Compound; Space group; System; Functional; Remark; Result; observed
As2In5N2P; #160; (11-20)-oriented surface, 3.9 Å thick; PBEsol; -; surface energy per unit area 0.38 J/m2; -
ordered In0.5Al0.5As0.5Sb0.5; #31; neutral As antisite on the Al site (AsAl), calculated in a cell of 32 atoms; CAM-B3LYP; -; "computed largest energy gap near the Fermi level 2.329 eV; computed HOMO-LUMO energy gap ΔEHL 2.329 eV"; -
AsB5P2Sb2; #160; Bi incorporated on the Sb sublattice (BiSb) (site 2 of 2), 1 in every 6 substituted; mBEEF; doubtful: it includes the strain energy of another functional's geometry; substitution energy E_sub 1.34 eV; -
ordered LaCuAl1.5Ga1.5; #5; -; MACE-MPA-0 (machine-learned potential); -; volume per atom 19.5 Å3/atom; -
Ca3Ir2Si4; #12; Sr incorporated on the Ca sublattice (SrCa) (8-fold site), 1 in every 9 substituted; r2SCAN; -; "cell length a 11.15 Å; length of lattice vector b 4.146 Å; unit-cell edge length c 8.041 Å; avg. dopant–NN distance (8 neighbors) 3.246 Å; atomic volume change ΔΩ/Ω0 1.116 %"; -
Cd2In2O5; R3m; (11-20) surface, 3.5 Å film; r2SCAN; -; surface energy per unit area 0.83 J/m2; -
Co2Fe2Pd; -; (101)-oriented film, ≈11-Å-thick layer, indices in the ordered crystal's lattice basis; LDA; -; workfunction 4.36 eV; -
CuPt-ordered InP0.5As0.5; #160; (11-20)-oriented surface, 6.3 Å thick; PBEsol; -; ionization energy 5.06 eV; -
Cr4SnS8; F-43m; (001) surface, 10.0 Å film; TM; doubtful; workfunction 5.23 eV; -
Ge3N4 (germanium nitride); #220; -; PBEsol; -; "Vickers hardness predicted by an empirical model 15.16 GPa; longitudinal sound speed in the polycrystalline material 7.499 km/s; shear sound speed (polycrystalline) 4.177 km/s; Debye temperature ΘD from the average sound velocity 617.2 K"; Ge3N4 (Fd-3m): Vickers hardness 25 GPa (load 5 N)
FeSn2 (iron distannide); #69; -; r²SCAN+rVV10; -; "electronic DOS in a window of about ±0.4 eV centered on the Fermi energy 0.407 states/eV per atom; maximum atom-resolved spin moment 2.514 μ_B"; FeSn2 (I4/mcm): ordered moment 1.7 μB (for Fe, at 5 K)
CoErIn5; #123; -; r2SCAN; doubtful; electronic DOS in a window of about ±0.4 eV centered on the Fermi energy 0.655 states/eV per atom; -